DFT results

Task: estimate the GGA-PBEsol result for P substituting for N (next to 2 Al and 2 Ga) in GaAl2N3 (space group P31m) (1 in 18).
Answer: calculated widest band gap in the vicinity of the Fermi level 2.445 eV and calculated E_LUMO − E_HOMO 2.445 eV
In the lab, GaAl2N3 (alloy, P63mc) shows a band gap of 4.87 eV (film, optical transmittance and reflectance).